r²SCAN predicts that Rb3Ba2BiI4 in P6_3/mmc, #194 has an E_form of -1.65 eV atom⁻¹.
r²SCAN gives AgTe3 in P2_1/c, #14 an E_form of 0.02 eV atom⁻¹.
r2SCAN+U gives Tl3CrO4 in P21 an E_form of -1.32 eV atom⁻¹.
r2SCAN+rVV10 gives InSiI5 in Cmme, #67 an E_form of -0.36 eV atom⁻¹.
GGA-PBE gives Zr2Cu in I4/mcm, #140 an E_form of -0.12 eV atom⁻¹. As measured, Zr2Cu (I4/mmm) has a formation enthalpy of -33 kJ/mol (by calorimetry).
r²SCAN gives ordered Na0.4Li0.6N3 in C2/m, #12 an E_form of -0.14 eV atom⁻¹.
r²SCAN gives YMnFe2Co2 in Imm2, #44 an E_form of -0.10 eV atom⁻¹.
r²SCAN predicts that Au4Al in P4/mcc, #124 has an E_form of -0.13 eV atom⁻¹.
r2SCAN+rVV10 predicts that Ca4LaSb4 in P6_322, #182 has an E_form of -1.11 eV atom⁻¹.
r²SCAN predicts that K2AgAuS2 in Pmma, #51 has an E_form of -0.83 eV atom⁻¹.
r²SCAN gives LiPbCuO4 in Imma, #74 an E_form of -1.06 eV atom⁻¹.
HSE gives CsTl2GaF6 in P2_1/m, #11 an E_form of -2.47 eV atom⁻¹.
r2SCAN+U gives Li4Mo3O8 in R3m, #160 an E_form of -2.08 eV atom⁻¹.
r2SCANh predicts that AgInGeS4 in I-4, #82 has an E_form of -0.53 eV atom⁻¹.
r²SCAN gives NaLaScNbO6 in C2/m, #12 an E_form of -3.31 eV atom⁻¹.
r²SCAN predicts that Sc2Pt2In in P4/mbm, #127 has an E_form of -1.14 eV atom⁻¹.